Task: estimate the HSE result for niobium arsenide (I4₁md).
Answer: volume 17.2 Å³/atom
Measurements on it find a volume of 17.39 Å³/atom (diffraction).

Q: What does GGA-PBEsol give for MgRuIrSn (Imm2)?
A: The volume is 15.4 Å³/atom.

Q: What does GGA-PBEsol give for tantalum arsenide (I4₁md) (+0.5% uniaxial strain along [001])?
A: The volume is 17.1 Å³/atom.

Q: What does GGA-PBEsol give for In5N2PSbAs (Cm)?
A: The volume is 22.6 Å³/atom.

Q: What does GGA-PBEsol give for Ga₆AlAsSb₆ (Imm2)?
A: The volume is 27.7 Å³/atom.

Q: What does GGA-PBEsol give for TiCo₃Al₂ (P4/mmm)?
A: The volume is 11.8 Å³/atom.

Task: estimate the r²SCAN result for Ag₅Al (P4/mmm) (-0.75% uniaxial strain along [100]).
Answer: volume 16.9 Å³/atom

Q: What does GGA-PBEsol give for Ba₂CaSnTe₄ (P2/m)?
A: The volume is 36.4 Å³/atom.